{"compound": "Na4IrO4", "space_group": "C2/m", "method": "DFT-PBEsol", "largest spin moment on one atom [μB]": 1.288}
{"compound": "MgLu2IrO6", "space_group": "R-3", "method": "hybrid DFT (HSE06)", "largest spin moment on one atom [μB]": 0.579}
{"compound": "Cd3HgMn2Te6", "space_group": "P3m1", "system": "on the lattice of Cd3HgZn2Te6", "method": "CAM-B3LYP", "largest spin moment on one atom [μB]": 4.643}
{"compound": "MnAl2Te4", "space_group": "I-42m", "method": "r2SCAN+rVV10", "largest spin moment on one atom [μB]": 4.468}
{"compound": "LiMnCl6", "space_group": "C2/m", "system": "on the lattice of LiTcCl6", "method": "r2SCAN+rVV10", "largest spin moment on one atom [μB]": 2.946}
{"compound": "SrVO2", "space_group": "C2/m", "method": "hybrid DFT (HSE06)", "largest spin moment on one atom [μB]": 2.384}
{"compound": "VMoSe4", "space_group": "P-6m2", "method": "HSE12s", "largest spin moment on one atom [μB]": 1.322}
{"compound": "Sr2Cr2OSe2F2", "space_group": "I4/mmm", "system": "at 12 GPa", "method": "HSE12s", "largest spin moment on one atom [μB]": 3.633}
{"compound": "MgMnO3 ilmenite", "method": "DFT (LDA)", "remark": "not the ground state", "largest spin moment on one atom [μB]": 2.926, "measured": "ordered moment 2.527 μB (for Mn, 3 K, powder neutron diffraction)"}
{"compound": "BaSrCrTaO6", "space_group": "F-43m", "system": "at 4 GPa", "method": "mBJ", "remark": "not the ground state", "largest spin moment on one atom [μB]": 2.694}
{"compound": "VZnBr4", "space_group": "C2/m", "system": "on the lattice of VCdBr4", "method": "r2SCAN+rVV10", "largest spin moment on one atom [μB]": 2.698}
{"compound": "Ag2AuCoO4", "space_group": "Pm", "method": "hybrid DFT (HSE06)", "largest spin moment on one atom [μB]": 1.797}